First-principles data

r²SCAN+rVV10//rev-vdW-DF2 run on gaseous Ga2(OSiMe3)2Cl4 in the saturated vapor over solid Ga2(OSiMe3)2Cl4, molecular crystal, space group P21/c, 2 formula units per primitive cell, hypothetical packing copied from the Al analogue (remark: the same calculation in rev-vdW-DF2 missed its lab check on differences between like compounds; melting and decomposition are ignored) finished: mole fraction (at the temperature where the vapor pressure is 1 Torr) = 1
r²SCAN+rVV10 run on N dangling bond (back-bonded to two Si) near the nitrided SiO2/Si(001) interface, 1.9 Å into the amorphous SiO2 from interface 2, total charge 0, reaction: N-H + H′2 → N-H′ + HH′ (remark: one path at one site in one model; the same calculation in HSE06 missed its lab check) finished: energy of the initial state relative to the neutral passivated site alone and H2 in the gas = -0.11 eV, energy of the transition state relative to the neutral passivated site alone and H2 in the gas = 3.43 eV, energy of the final state relative to the neutral passivated site alone and H2 in the gas = -0.11 eV
DFT-PBEsol run on Heusler AgAuZn2 finished: lattice constant a = 6.241 Å [experiment: a = 6.296 Å (diffraction)]
rev-vdW-DF2 run on Si-terminated TiSi(210) slab with SiCl2 adsorbed (bulk axes b < c < a) (remark: this method missed its lab check) finished: adsorption energy (negative if bound) = -2.48 eV, formation energy (against HCl(g), SiH4(g) and H2(g)) = -2.67 eV
CCSD(T)//ωB97X-D3(BJ) run on gas-phase dissociative electron attachment e⁻ + PH(tBu) → P(tBu) + H⁻ (remark: not checked against measurements) finished: thermochemical threshold energy at 0 K = 2.49 eV
r²SCAN on r²SCAN+rVV10 geometries run on bare Mo(110) slab, surface Mo atom (bonded to 10 Mo, and to O of the adsorbate; level with the adsorbate-free surface's top heavy atom; one of 3 alike) beside intact adsorbed EtCOOH, coverage 0.89 per nm² finished: Bader charge of Mo (ground state) = 0.20 e, Bader charge of Mo (with the core hole, counting its charge) = -0.23 e, range of the initial-state Mo 3d5/2 shifts over the like atoms (highest less lowest) = 0.09 eV
PBEsol (partly with r²SCAN force constants) + T-matrix and Boltzmann transport run on alpha-Al2O3 in R-3c, W dopant on an Al site, neutral, 3 unpaired electrons, 1e20 defects/cm³, averaged over directions (remark: the same calculation in r2SCAN missed its lab check; leaves out scattering by the defect's spin or reorientation; may not be converged in the phonon mesh) finished: lattice thermal conductivity at 300 K (free paths limited by boundaries to 20 nm) = 10.3 W/(m K), lattice thermal conductivity at 300 K (free paths limited by boundaries to 100 nm) = 14.9 W/(m K), lattice thermal conductivity at 300 K (free paths limited by boundaries to 1000 nm) = 20.1 W/(m K)
ωB97X-D3(BJ) run on the reactant complex of the gas-phase abstraction Al(CH3)3 + OH → Al(CH2)(CH3)2 + H2O, doublet finished: C-H distance (bond that the reaction breaks) = 1.09 Å, C-H Mayer bond order (bond that the reaction breaks) = 0.95, O-H distance (bond that the reaction forms) = 3.08 Å, O-H Mayer bond order (bond that the reaction forms) = 0.00
HSE06 on r²SCAN geometries run on amorphous In-Ga-Zn oxide (In:Ga:Zn = 1:2:1), metal with a share of the trapped electrons at interstitial H (charge -1; with two electrons trapped on metals) (remark: such values missed their lab check; a learned potential made the glass; some sites may ionize in a larger cell; some sites include a lasting rearrangement of the glass; most sites are probably less stable than at charge +1) finished: size of the quadrupole coupling C_Q of ⁶⁷Zn (mean over 4 sites where that is Zn) = 23.6 MHz, size of the quadrupole coupling C_Q of ⁶⁷Zn (lowest of 4 sites where that is Zn) = 14.6 MHz, size of the quadrupole coupling C_Q of ⁶⁷Zn (highest of 4 sites where that is Zn) = 28.6 MHz, scatter (1σ) of the size of the quadrupole coupling C_Q of ⁶⁷Zn (over 4 sites where that is Zn) = 6.2 MHz
r²SCAN+rVV10 run on a-Hf2Si2O5N2, reaction Hf-O + H2O → Hf-OH + H-O of one molecule with one Hf-O bond, at one 1.96 Å bond picked for a low product, with the attacked Hf bonded to 6 O, and the leaving O to 2 Hf at an angle of 147° to the bond, in the product (remark: a learned potential made the glass; other bonds change too; the attacked bond doesn't fully break) finished: distance from the attacked Hf to the leaving O = 2.31 Å, distance from the attacked Hf to the molecule's O = 2.14 Å, distance from the molecule's O to the transferred H = 4.00 Å, distance from the leaving O to the transferred H = 1.01 Å
harmonic transition-state theory on RPBE//rev-vdW-DF2 run on reaction Cu(dmap)* → Cu(CH3N(CH3)CH2C(CH3)O)* + H* on Cu(111), dmap: 1-dimethylamino-2-propoxide (remark: the barrier may be too low, as DFT didn't follow the whole path) finished: log10 of the forward rate constant in s⁻¹ (200 °C) = 3.6, log10 of the forward rate constant in s⁻¹ (300 °C) = 5.4, log10 of the forward rate constant in s⁻¹ (400 °C) = 6.7, log10 of the backward rate constant in s⁻¹ (300 °C, per site at unit coverages) = 2.5
RPBE on r²SCAN geometries run on NiAl in Pm-3m, 1/2[1-11](110) slip, under 3% compressive strain along the plane's normal, counting the work against that constant stress (remark: not checked against measurements) finished: unstable stacking fault energy (also relaxed sideways) = 821 mJ/m²
DFT-r2SCAN run on amorphous In-Zn-O with In:Zn = 5:1, O atom (neighbours Zn at 1.97 Å (which has 4 O), In at 2.12 Å (6 O), In at 2.20 Å (4 O), In at 2.39 Å (6 O); 3.05 Å from the defect) at an O vacancy (charge +1; the missing O was bonded to 2 In and 1 Zn; nearest metals In at 1.6 Å, Zn at 2.1 Å, In at 2.5 Å, In at 2.6 Å and Zn at 2.7 Å) (remark: a learned potential made the glass; it may ionize in a larger cell; this form is never the stable one in HSE06) finished: net s spin on the atom (in its PAW sphere) = 0.006 electrons, net p spin on the atom (in its PAW sphere) = 0.067 electrons
one-shot HSE06 on r²SCAN+rVV10 orbitals and geometries run on unsupported MgO(110) film (NaCl structure, Fm-3m, 10 cation layers), 2×2 cell, with 1 H2O taken up on each face per 50 Å² cell (remark: not checked against measurements; sensitive to the arrangement of H; the k-mesh can miss a band edge) finished: electron affinity (from the bulk band edge, mean of both faces) = 0.01 eV
DFT-r2SCAN run on amorphous In-Ga-O with In:Ga = 1:1, O atom (bonded to 1 In and 2 Ga; 3.01 Å from the defect) at interstitial H (charge +1; as a hydroxyl; nearest metals In at 2.7 Å, In at 2.7 Å, In at 2.7 Å, Ga at 3.0 Å and In at 3.3 Å) (remark: such values missed their lab check; a learned potential made the glass) finished: quadrupole coupling C_Q of ¹⁷O = 4.61 MHz, field-gradient asymmetry η = 0.53
DFT-r2SCAN run on amorphous Ga-Zn-O with Ga:Zn = 5:1, O atom (neighbours Ga at 1.86 Å (which has 4 O), Zn at 1.94 Å (4 O), Ga at 2.03 Å (4 O); 2.26 Å from the defect) at an O vacancy holding two H (charge +1; as one H on metal and a hydroxyl; the missing O was bonded to 3 Ga; nearest metals Ga at 1.8 Å, Ga at 1.9 Å, Ga at 2.3 Å, Zn at 2.8 Å and Ga at 3.0 Å) (remark: a learned potential made the glass; this form is never the stable one in HSE06) finished: net s spin on the atom (in its PAW sphere) = 0.009 electrons, net p spin on the atom (in its PAW sphere) = 0.067 electrons
r²SCAN + Boltzmann transport run on bcc Mo(110) under a thin melt-quenched Ta layer, layer of 28 atoms per nm², mean of 2 samples, 112 Å² surface cell (remark: this method missed its lab check; a learned potential made the layer; so thin a layer can crystallize, which makes the result depend on the cell; the samples are probably one ordered structure) finished: diffuseness 1 - p of electron scattering (share of drift momentum lost, 0 if specular) = 0.089, added resistivity times thickness per surface of a thick film (averaged over current directions) = 0.93 μΩ cm nm, added resistivity times thickness per surface of a thick film (current along [001]) = 1.08 μΩ cm nm, added resistivity times thickness per surface of a thick film (current along [1-10]) = 0.79 μΩ cm nm
PBE0-D3(BJ) run on the gas-phase reaction GeEt → Ge + Et finished: Ge-C distance to the leaving ligand in the reactant = 1.990 Å, total Wiberg-Mayer bond order to the leaving ligand = 0.99, relaxed force constant of the bond that breaks = 207 N/m, Bader charge on the leaving ligand in the reactant = -0.42 e, electronic dissociation energy to unrelaxed fragments = 276 kJ/mol
transition-state theory on HSE06-D3(BJ)//r²SCAN+rVV10 run on a-HfO2 with an OH site density of 6.7 sites/nm², reaction O-H* + Hf(OtBu)4 → O-Hf(OtBu)3* + tBuOH (Hf(OtBu)4 = tetrakis(tert-butoxo)hafnium) at a full inhibitor layer of butylphosphonic acid (bound by BuPO3H2 + OH* → PC4H10O3* + H2O; 3.3 per nm²), less one molecule per cell,, 1.19 nm² cell, gas at 10 Pa (remark: not checked against measurements; a surface atom is drawn up, over an unknown barrier; an unconfirmed saddle; one patch of a glass that a learned potential made; with estimated vibrations) finished: log10 of the reverse rate constant in s⁻¹ (250 °C) = 12.1, log10 of the reaction probability per collision (250 °C) = -6.5
r²SCAN+rVV10 run on one Ca adatom on unsupported graphene with a tri-vacancy, at the transition state for passing through finished: distance from the sheet's mid-plane = 0.21 Å, Bader charge of Ca = 1.45 e, Hirshfeld moment of Ca = 0.00 μB, net spin moment = 0 μB, shortest Ca-C distance = 2.17 Å, deformation energy of the sheet = 2.71 eV
DFT-r2SCAN run on fcc Cu(111)/bcc Ta(110)/fcc Cu(111) trilayer with a spacer 4 atomic planes thick, listed from the bottom up, matched at 14:10:14 surface cells, strained by up to 2.1%, each crystal's close-packed rows turned from the last one's by 9° then 9°, the two leads twinned (remark: an idealized interface) finished: interlayer spacing (between the lower Cu and the Ta) = 2.32 Å, shortest Cu-Ta distance (between the lower Cu and the Ta) = 2.52 Å
RPBE//r²SCAN+rVV10 run on bare Ru(0001), trimethylamine adsorbed, 1.01 nm² cell (remark: not checked against measurements) finished: molecular adsorption energy (negative if bound) = -0.04 eV
ωB97M-V//ωB97X-D3(BJ) run on gaseous GeH3(NHtBu), name: (tert-butylamino)germane finished: N 2p share of the orbital emptied by vertical ionization = 73 %, C 2p share of the orbital emptied by vertical ionization = 11 %, H 1s share of the orbital emptied by vertical ionization = 10 %, root-mean-square radius of the orbital emptied by vertical ionization = 1.6 Å
PBE0-D3(BJ)/SMD//B3LYP-D4 run on Si–H bond-breaking reaction of Si(GeH3)2F–H, a cluster model for SiGe, with HF2⁻(aq), 3 further explicit waters, etchant at 1 mol/L, associative path (remark: this method missed its lab check; the change with temperature is unreliable; B3LYP-D4 and ωB97M-V disagree, so the saddle may be misplaced) finished: log10 of the Eyring rate per bond in s⁻¹ (80 °C, 1 mol/L of etchant) = 2.0